Calculated properties

Formula & Space group & Case & Theory & Result & experiment \\
\hline
ScAl$_3$O$_6$ & P$\bar{3}$m1, trigonal & - & PBE & computed widest DOS gap near the Fermi level E$_F$ 4.181 eV; computed gap between the highest occupied and lowest unoccupied levels 4.181 eV & - \\
NbP (niobium phosphide) & I4$_1$md, tetragonal & (110) surface plane, d$_{slab}$ = 7.0 Å & PBEsol & surface energy σ 2.5 J m⁻² & - \\
TiSi (titanium monosilicide) & - & (001)-oriented film, around 10 angstroms thick, outermost silicon swapped out for aluminum & PBE & mean density of states in a window of roughly ±0.2 eV centred on E$_F$ 0.777 states/eV per atom; near-E$_F$ spin polarization -8.38 %; maximum atom-resolved spin moment 0.552 μB & - \\
Mg$_5$Zn$_2$O$_7$ & C2/m, monoclinic & neutral O vacancy (next to 4 Mg and 2 Zn), simulation box of 56 atoms & r2SCAN & mean radial displacement of the defect's first coordination shell (positive outward) -0.043 Å; maximum atomic displacement in the host lattice 0.384 Å & - \\
Ni$_3$RuSi$_8$ & Pm$\bar{3}$m, cubic & - & PET-OMat-S (machine-learned potential) & compression modulus 156 GPa & - \\
Ba$_2$AgSb & Fm$\bar{3}$m, cubic & - & HSE06@PBE & computed E$_g$^dir 0.941 eV & - \\
Sc$_2$SeTe$_2$ & R$\bar{3}$m, rhombohedral & two-dimensional crystal, 2-layer-thick film & LDA & mean density of states in a window of roughly ±0.2 eV centred on E$_F$ 0.126 states/eV per atom & - \\
MoO3-II & P21/m & N substituting for O (site 2 of 3), 1 in 24 & HSE06@PBE & computed widest DOS gap near the Fermi level E$_F$ 2.509 eV; computed gap between the highest occupied and lowest unoccupied levels 2.509 eV; net spin magnetic moment per cell 1 μB; maximum atom-resolved spin moment 0.267 μB & undoped MoO3 (orthorhombic, Pnma): band gap 3.03 eV (powder, UV-vis diffuse reflectance) \\